rev-vdW-DF2 gives 2H-TaS2 (P63/mmc) (+3% uniaxial strain along [11-20]) a mean atomic volume of 19.5 Å3/atom. In experiments on unstrained TaS2 (P63/mmc), the volume is 19.18 Å³/atom (diffraction).

r²SCAN+D3(BJ) gives Sn$_{3}$GeS$_{2}$Se$_{6}$ (P3m1, #156) (-1.6% (0001) biaxial strain) a unit cell dimension a of 3.669 Å, a c-axis length of 24.84 Å, a calculated density of 5.544 g/cm^3, a mean nearest-neighbour distance of 2.615 Å, a shortest bond length from Ge to its first coordination sphere of 2.577 Å and a maximum distance from Ge to its first-shell neighbors of 2.579 Å.

DFT-r2SCAN predicts that GaAlPSb (Pmm2, #25) has a CBM effective mass of 0.16 m₀.

MACE-MPA-0 (machine-learned potential) gives Na3CdH5 (I4/mcm) an elastic constant C$_{44}$ of 10.00 GPa, a Hill-averaged Poisson ratio of 0.302, an aggregate compressional wave velocity V$_{P}$ of 3.794 km s⁻¹, an aggregate shear-wave velocity V$_{S}$ of 2.021 km s⁻¹ and a θ$_{D}$ from elastic constants of 276.4 K.

optB88-vdW gives CdP$_{2}$ (P6$_{3}$/mmc, #194) a density of electronic states g(E) within roughly 0.2 eV on either side of the Fermi level of 0.124 states/eV per atom.

PBEsol on HSE06 bands+SOC gives CsPd$_{2}$H (Fd-3m, #227) an orientation-averaged mobility of holes at 300 K of 22.88 cm²/Vs.

DFT-PBEsol gives ZnNi$_{5}$V$_{4}$O$_{16}$ (C2/m, #12) a formation energy from the elements of -1.68 eV per atom.

PET-OMat-S (machine-learned potential) gives zincblende GaSb (+2.4% (111) biaxial strain) an average κ$_{L}$ at 300 K of 18.70 W/m·K, a basal-plane (⊥ c) lattice thermal conductivity at T = 300 K of 18.29 W/m·K, a phonon thermal conductivity along the c-axis at 300 K of 19.52 W/m·K and a directionally averaged lattice thermal conductivity at 300 K without isotope scattering of 19.00 W/m·K. Experiment gives unstrained GaSb (F-43m) a thermal conductivity of 32 W/(m K) and a thermal conductivity of 40 W/(m K) (300 K). Experiment gives unstrained GaSb (cubic, F-43m) a thermal conductivity of 0.33 W/(cm K) (300 K).

DFT-r2SCAN predicts that CdHgZn$_{2}$Se$_{4}$ (Cm, #8) (ε = +2% along [100], all other strain components zero) (remark: without LO-TO splitting) has a highest Γ-point phonon frequency of 202 cm⁻¹.

DFT-r2SCAN predicts that NaAsS2 (C2/c) has a mean atomic volume of 22.6 Å3/atom. In experiments on NaAsS2 (P21/c), the volume is 23.00 Å³/atom (diffraction).

PET-OMAD-S (machine-learned potential) predicts that CaRuZn2 (P4/mmm) has a compression modulus of 90 GPa.

DFT-PBEsol gives NbPdCu$_{4}$ (F-43m, #216) a frequency of the lowest Γ-point optical mode (negative values denote imaginary frequencies) of 103.2 cm⁻¹, a λ$_{e}$-ph of 0.575 and a mean free path of electrons at 300 K of 2.484 nm.

DFT-HSE06 gives Ba$_{2}$LaZrO$_{6}$ (C2/m, #12) a mean atomic volume of 16.8 Å3/atom.

PET-MAD-S 1.6 (machine-learned potential) predicts that MgMo$_{2}$S$_{4}$ (Fd-3m, #227) has a compression modulus of 99 GPa.

GFN1-xTB (tight binding) gives InAl$_{3}$P$_{4}$ (Pmm2, #25) (remark: without LO-TO splitting) a highest Γ-point phonon frequency of 391 cm⁻¹.

DFT-HSE06 gives BaLa$_{2}$Se$_{3}$ (P-3m1, #164) (remark: without LO-TO splitting) a highest Γ-point phonon frequency of 187 cm⁻¹.